Zn₂CdP₂ (P-3m1, no. 164) by HSE06 -> calculated minimum direct energy gap 1.62 eV
NiKBr₃ (Pnma, no. 62) by r²SCAN+rVV10 -> calculated minimum direct energy gap 2.01 eV
NbEu₃O₆ (P2₁/c, no. 14) by r2SCAN -> calculated minimum direct energy gap 0.07 eV
CdTe (I4/mmm) by PBE -> calculated minimum direct energy gap 1.20 eV; vs measured: CdTe (F-43m): band gap = 1.49 eV (300 K)
Cu₂CeK₂S₄ (C2/m, no. 12) by HSE06 -> calculated minimum direct energy gap 1.50 eV
CdPb₂F₆ (P-62m, no. 189) by HSE06 -> calculated minimum direct energy gap 4.27 eV, density 8.28 g/cm³, signed distance to the hull of all other phases (positive above) 57 meV per atom
CsLi3TiS4 (R3m) by r²SCANh -> calculated minimum direct energy gap 4.09 eV, density 2.25 g/cm³, signed distance to the hull of all other phases (positive above) 41 meV per atom
LuKO₂ (R-3m, no. 166) by HSE06 -> calculated minimum direct energy gap 5.45 eV
BaCl₂O₆ (Fdd2, no. 43) by HSE06 -> calculated minimum direct energy gap 7.24 eV
LiScTi2O6 (R3) by HSE06 -> calculated minimum direct energy gap 5.28 eV
GdLiCl₄ (I4₁/a, no. 88) by HSE06 -> calculated minimum direct energy gap 5.80 eV
SrNaP (P6₃/mmc, no. 194) by PBEsol -> calculated minimum direct energy gap 1.14 eV
ordered Cs₀.₅K₀.₅H (I4₁/amd, no. 141) by HSE06 -> calculated minimum direct energy gap 3.65 eV
NaLu2AuO4 (P-3m1) by HSE06 -> calculated minimum direct energy gap 3.70 eV
MgCu₂S₂ (P-3m1, no. 164) by HSE06 -> calculated minimum direct energy gap 2.31 eV
Cs2TeO3 (P321) by HSE06 -> calculated minimum direct energy gap 4.87 eV
CoCu₂O₃ (Pmmn, no. 59) by r2SCAN -> calculated minimum direct energy gap 0.86 eV; vs measured: CoCu2O3 (Pmmn): band gap = 1.34 eV (nanostructure, diffuse reflectance)
BaSrHf2O6 (Imm2) by HSE06 -> calculated minimum direct energy gap 5.56 eV, density 7.96 g/cm³, signed distance to the hull of all other phases (positive above) 13 meV per atom
Cd₃Li₆As₄ (Pmm2, no. 25) by r2SCAN -> calculated minimum direct energy gap 0.80 eV
LaTeBr (P4/nmm, no. 129) by HSE06 -> calculated minimum direct energy gap 1.14 eV
BiNaO₂ (C2/c, no. 15) by r²SCANh -> calculated minimum direct energy gap 2.14 eV, density 7.08 g/cm³, signed distance to the hull of all other phases (positive above) -14 meV per atom
FeKF₅ (P4/mmm, no. 123) by r²SCAN+U -> calculated minimum direct energy gap 1.75 eV
cubic double perovskite BiLuBa₂O₆ by HSE06 -> calculated minimum direct energy gap 3.52 eV
Li3LaSb2 (P-3m1) by PBE -> calculated minimum direct energy gap 0.70 eV
In₂CaTe₂I₂ (P3m1, no. 156) by HSE06 -> calculated minimum direct energy gap 1.82 eV
scheelite TmLiF₄ by HSE06 (remark: 4f levels left out) -> calculated minimum direct energy gap 10.46 eV
BeHCl (P2₁/c, no. 14) by HSE06 -> calculated minimum direct energy gap 6.79 eV
Cd₂CaP₂ (P-3m1, no. 164) by PBE -> calculated minimum direct energy gap 0.82 eV; vs measured: band gap = 1.58 eV (powder, photoluminescence)
Pt2SeI2 (I-4m2) by HSE06 -> calculated minimum direct energy gap 1.75 eV
BiAsO₄ (I4₁/a, no. 88) by r²SCANh -> calculated minimum direct energy gap 4.53 eV, density 7.67 g/cm³; vs measured: density = 7.64 g/cm³ (tetrarooseveltite, scheelite type, from X-ray cell)
MnLiO₂ (C2/m, no. 12) by PBE -> calculated minimum direct energy gap 1.56 eV
ScNaRb₂F₆ (Fm-3m, no. 225) by HSE06 -> calculated minimum direct energy gap 9.19 eV, density 3.61 g/cm³, signed distance to the hull of all other phases (positive above) -37 meV per atom